Simulation summary

According to GGA-PBEsol, GeSi3O8 (space group P2/m, No. 10) has an a-axis lattice constant of 4.248 Å, a cell parameter along the b axis of 2.734 Å, a lattice parameter c of 8.518 Å, a ρ of 4.782 g/cc, a mean nearest-neighbor separation of 1.792 Å and a β angle of the conventional unit cell of 90.27 degrees.
At the HSE06@PBE level, Li2HCl (space group R-3m) shows a calculated minimum direct band gap of 5.117 eV.
According to PET-OMat-S (machine-learned potential), Pd6NiBi (space group P4/mmm, No. 123) has a K_0 of 140 GPa.
At the LDA level, Zn3SiO2F6 (space group P-3m1, No. 164) shows a conduction-band effective mass of 0.49 mₑ.
According to GGA-PBE, YCoNi2 (space group R3m, No. 160) has a formation energy per atom of -0.31 eV per atom.
According to r²SCAN, In2Ga3P4As (space group Cm) (at 2 GPa) has a volume per atom of 22.2 Å3/atom.
According to AM05, CaMgAuSi2 (space group I-4m2, No. 119) (keeping the SrMgAuSi2 lattice) has a density of electronic states g(E) within roughly 0.2 eV on either side of the Fermi level of 0.220 states/eV per atom.
At the GW (G0W0@PBE) level, CdZnSe2 (space group P3m1, No. 156) shows a calculated minimum direct band gap of 1.577 eV. When CdZnSe2 (alloy, F-43m) is measured, the band gap is 2.1 eV (experimental value quoted from Adachi's 2009 compilation).
According to TPSS, Au9InSn2 (space group P-6m2, No. 187) ((0001) plane strained biaxially by +3%) has a density of electronic states g(E) within roughly 0.4 eV on either side of the Fermi level of 0.357 states/eV per atom.
At the LDA level, Rb2TaBr6 (space group Fm-3m, No. 225) (keeping the Cs2TaBr6 lattice) shows a density of electronic states g(E) within roughly 0.2 eV on either side of the Fermi level of 0.853 states/eV per atom.
At the r²SCAN level, ZrFe4Al8 (space group I4/mmm, No. 139) (at p = 5 GPa) shows an elastic constant C13 of 58.57 GPa, an elastic constant C33 of 350.3 GPa, an elastic constant C44 of 83.01 GPa, a largest atomic spin magnetic moment of 1.793 Bohr magnetons, a ν_H of 0.217 and an aggregate compressional wave velocity V_P of 7.684 km s⁻¹.
According to r²SCAN, Fe2Co3Pt2Ni (space group Pmm2, No. 25) has a calculated energy gap of 0.00 eV.
According to r2SCAN+rVV10, PtTaNbTe6 (space group Cm, No. 8) ((001)-plane biaxial strain: +3%, cell clamped out of plane) has a density of electronic states g(E) within roughly 0.2 eV on either side of the Fermi level of 0.243 states/eV per atom, a ΔE vs. the undeformed cell of 11.09 meV per atom and an average in-plane stress (tensile positive) of 2.000 GPa.
At the r2SCAN-L level, Pd2InSn (space group Pmmm, No. 47) (remark: doubtful: it includes the strain energy of another functional's geometry) shows a formation energy per atom of -0.28 eV per atom.
At the SevenNet-l3i5 (machine-learned potential) level, Mn6BGe2 (space group P-62m, No. 189) (remark: doubtful: it relaxed to a cell whose proportions differ from the given one's by over 8%; without LO-TO splitting) shows a highest optical phonon frequency at Γ of 514 cm-1.
At the revM06 level, Ga2Te2ClBr (space group Cm) shows a calculated minimum direct band gap of 3.623 eV.